Calculated properties

NiO (R-3m) (+3.6% shear strain between [1-100] and [0001]) was studied in CHGNet 0.3.0 (machine-learned potential), where its strain energy equals 2.431 meV atom⁻¹ and its σ<sub>shear</sub> equals 2.360 GPa.
Ag<sub>3</sub>Cu<sub>3</sub>NAs (Pmmm, orthorhombic) was studied in PET-OMAD-S (machine-learned potential) (remark: without LO-TO splitting), where its highest phonon wavenumber at q = 0 (without LO–TO splitting) equals 866 1/cm.
Within DFT-LDA, RuSi<sub>2</sub> (Fm-3m, cubic) (fixed CoSi<sub>2</sub> cell) is found to have a minimum optical phonon frequency ω<sub>min</sub> at the Γ point (imaginary modes negative) of 403.9 1/cm.
Within rigid-ion Morse (force field), ordered Ge<sub>0.5</sub>Sn<sub>0.5</sub>O<sub>2</sub> (Cmmm, orthorhombic) (remark: without LO-TO splitting) is found to have a highest phonon wavenumber at q = 0 (without LO–TO splitting) of 917 1/cm.
Within GGA-PBEsol, Li<sub>3</sub>Pb (Fm-3m, cubic) is found to have a formation energy of -0.35 eV atom⁻¹.
Within GGA-PBEsol, Ta<sub>3</sub>Ga<sub>2</sub> (P4/mbm, tetragonal) is found to have a N(E) within ~0.2 eV of E<sub>F</sub> of 0.330 states/eV per atom.
3R-MoSSe was studied in GW (G₀W₀@PBE), where its calculated E<sub>g</sub> equals 0.96 eV. When MoSSe (P3m1) is measured, the optical gap is 1.68 eV (film, 1 layer, photoluminescence).
ordered Hf<sub>0.5</sub>Ti<sub>0.5</sub>S<sub>2</sub> (P-3m1, trigonal) (-1.2% uniaxial strain parallel to [0001]) was studied in HSE03 (remark: doubtful: the step to a band edge, which was taken from another method's bands, may not hold here), where its calculated E<sub>g</sub> equals 0.60 eV.
A sheet of Ti2MoS4Se2 was studied in GGA-PBEsol (remark: doubtful: the gap is so narrow that the bands may be crossed or inverted), where its calculated smallest direct gap equals 0.067 eV.
LiCrNBr (P-6m2, hexagonal) (at 4 GPa) was studied in PBE+D3(BJ), where its average volume per atom equals 11.5 Å3/atom.
ordered Na<sub>0.8</sub>Li<sub>0.2</sub>F (R-3m, rhombohedral) was studied in GGA-PBEsol, where its average volume per atom equals 11.5 Å3/atom.
Within SevenNet-0 (machine-learned potential), PbZrS<sub>2</sub>F<sub>2</sub> (P4mm, tetragonal) is found to have a Hill-averaged shear modulus G<sub>H</sub> of 13.50 GPa, a polycrystalline Young's modulus (Hill) of 34.22 GPa, a C<sub>11</sub> of 103.9 GPa, a C<sub>12</sub> of 21.90 GPa, a C<sub>13</sub> of 15.65 GPa and a C<sub>33</sub> of 12.93 GPa.